Calculated properties

Q: What does r²SCAN+rVV10 give for ZnNd2BaO5 (space group I4/mcm)?
A: The formation energy from the elements is -3.1 eV atom⁻¹.

Q: What does HSE06+D3 give for Fe2BaSe3 (space group Pnma)?
A: The formation energy from the elements is -1.2 eV atom⁻¹.

Q: What does MS2 give for Be2SiO4 (space group R-3)?
A: The formation energy from the elements is -2.8 eV atom⁻¹.
In experiments on it, the formation enthalpy is -2143 kJ/mol (phenacite, 298 K).

Task: estimate the LDA result for zinc-blende InSb (space group F-43m).
Answer: formation energy from the elements -0.1 eV atom⁻¹
In the lab, InSb (F-43m) shows a formation enthalpy of -34.1 kJ/mol (298 K, tin solution calorimetry).